DFT results

- rhombohedral ZnGeN<sub>2</sub> [R3m], +2.25% shear strain between [11-20] and [1-100]: revPBE+D3(BJ) (remark: doubtful: the gap is so narrow that the bands may be crossed or inverted) calculated E<sub>g</sub> (direct) 0.038 eV [expt.: unstrained ZnGeN2 (Pna21): band gap 3.4 eV (photoluminescence)]
- vacancy-ordered double perovskite Cs<sub>2</sub>SnCl<sub>6</sub>: PBE0@PBE calculated E<sub>g</sub> (direct) 4.793 eV [expt.: optical gap 4.66 eV (diffuse reflectance)]
- LiTl2InF6 [Fm-3m], +1% uniaxial strain along [001]: r²SCAN calculated E<sub>g</sub> (direct) 4.526 eV
- ZrOTe [F-43m]: r²SCAN calculated E<sub>g</sub> (direct) 1.160 eV